With GGA-PBEsol, we obtain for trigonal Au5 In2 Sn2 in P-3m1 (at 0.5 GPa) (remark: doubtful) a cell parameter along the c axis of 11.82 angstrom.
With r²SCAN, we obtain for NaAg2AlCl6 in R3 (+2.4% biaxial strain in the (10-10) plane) a cell parameter along the c axis of 17.74 angstrom, a crystallographic density D_x of 3.493 g/cm³, an average distance from each atom to its closest neighbor of 2.434 angstrom, a d_min(Ag–first shell) of 2.604 angstrom, a longest center-to-vertex distance in the Ag coordination polyhedron of 3.064 angstrom and an ε_zz (z normal to the (10-10) plane) of -2.325 %.
With HSE06, we obtain for SrO2 in I4/mmm (-1% uniaxial strain along [100]) a cell parameter along the c axis of 6.716 angstrom, a crystallographic density D_x of 4.759 g/cm³, an average distance from each atom to its closest neighbor of 1.844 angstrom, a d_min(Sr–first shell) of 2.599 angstrom, a longest center-to-vertex distance in the Sr coordination polyhedron of 2.625 angstrom and an average lateral strain of 0.270 %. In the lab, unstrained SrO2 (CaC2 type, I4/mmm) shows c = 6.59 Å. In the lab, unstrained SrO2 (tetragonal, I4/mmm) shows a density of 4.71 g/cm³ (X-ray density).
With GGA-PBEsol, we obtain for orthorhombic Ba1 Mn2 N1 P1 in Cmcm (remark: not the ground state; doubtful) a cell parameter along the c axis of 6.726 angstrom.
Calculations on BaMgCu2P2 in P-3m1 (-1.5% biaxial strain in the (10-10) plane) with r²SCAN yield a cell parameter along the c axis of 7.709 angstrom, a crystallographic density D_x of 5.296 g/cm³, an average distance from each atom to its closest neighbor of 2.556 angstrom, a d_min(Cu–first shell) of 2.355 angstrom, a longest center-to-vertex distance in the Cu coordination polyhedron of 2.378 angstrom and an ε_zz (z normal to the (10-10) plane) of 1.107 %.
Calculations on 4Hb-tantalum disulfide in P63/mmc (-1.5% uniaxial strain along [1-100]) with r2SCAN+D3(BJ) yield a cell parameter along the c axis of 23.85 angstrom, a crystallographic density D_x of 7.133 g/cm³, an average distance from each atom to its closest neighbor of 2.454 angstrom, a d_min(S–first shell) of 2.450 angstrom, a longest center-to-vertex distance in the S coordination polyhedron of 2.471 angstrom and an average lateral strain of 0.308 %. In the lab, unstrained TaS2 (4Hb, P63/mmc) shows a = 3.332, c = 23.62 Å. In the lab, unstrained TaS2 (phase not stated) shows a density of 6.9 g/cm³.
With HSE06, we obtain for rhombohedral perovskite BiAlO3 (-1% biaxial strain in the (10-10) plane) a cell parameter along the c axis of 13.22 angstrom, a crystallographic density D_x of 8.615 g/cm³, an average distance from each atom to its closest neighbor of 1.943 angstrom, a d_min(Bi–first shell) of 2.256 angstrom, a longest center-to-vertex distance in the Bi coordination polyhedron of 2.568 angstrom and an ε_zz (z normal to the (10-10) plane) of 0.678 %. When unstrained BiAlO3 (R3c) is measured, a = 5.375, c = 13.391 Å (powder). When unstrained BiAlO3 (perovskite, R3c) is measured, the density is 8.201 g/cm³ (from unit-cell volume).
Calculations on Co4NiCu3 in R-3m (+0.5% biaxial strain in the (10-10) plane) with GGA-PBEsol yield a cell parameter along the c axis of 12.19 angstrom, a crystallographic density D_x of 9.330 g/cm³, an average distance from each atom to its closest neighbor of 2.471 angstrom, a d_min(Co–first shell) of 2.471 angstrom, a longest center-to-vertex distance in the Co coordination polyhedron of 2.488 angstrom and an ε_zz (z normal to the (10-10) plane) of -0.424 %.